Calculated properties

C2K2O5 in C2, monoclinic
functional: HSE06
calculated least direct gap: 6.94 eV

FeHfTe in P-3m1, no spin
functional: r2SCAN+rVV10
volume: 21.4 Å³/atom

dolomite C2CaMgO6
functional: r²SCAN
density: 2.88 g/cm³
energy above competing phases: -6 meV/atom
cohesive energy: 5.93 eV/atom
observed: density 2.87 g/cm³ (dolomite, from specific gravity)

Sc3Zr3BeP2 in P-62m
functional: r²SCAN
largest atomic moment: 0.19 μB
magnetisation: 0.15 T
size of the spin polarisation at Fermi level: 23 %
lead of parallel spins over the best other order: 7 meV per magnetic atom

EuPdTl2 in Cmcm, orthorhombic
functional: PBE
volume: 25.8 Å³/atom
observed: volume 24.55 Å³/atom (diffraction)

B6GdNiW in Imm2, orthorhombic
functional: r²SCAN
shear modulus: 141 GPa
Young's modulus: 352 GPa

trirutile MgO6Ta2
functional: PBE
net moment: 0.00 μB/atom

Li2C2O4 in P21/c
functional: r2SCAN+rVV10
volume: 9.1 Å³/atom

AgAu2I3 in P-421m, tetragonal
functional: HSE06
calculated band gap: 2.17 eV

SiI2F2 in P21/m
functional: r2SCAN+D4
density: 3.14 g/cm³
energy above competing phases: 58 meV/atom

BrF3 in Cmc21, orthorhombic
functional: HSE06
calculated band gap: 4.07 eV

BaSn5 in P6/mmm, hexagonal
functional: r²SCAN
density: 6.65 g/cm³
energy above competing phases: 69 meV/atom
cohesive energy: 3.34 eV/atom
states at Fermi level: 0.48 per eV per atom

CsCuHfS3 in Cmcm
functional: r²SCAN
volume: 23.8 Å³/atom

AcThPSe3 in P21/m
functional: r2SCAN+rVV10
volume: 25.7 Å³/atom

TlFe2F7 in Pmc21
functional: r2SCAN+U
net moment: 0.00 μB/atom

LaGdCoAlO6 in Pc
functional: r2SCAN+U
net moment: 0.00 μB/atom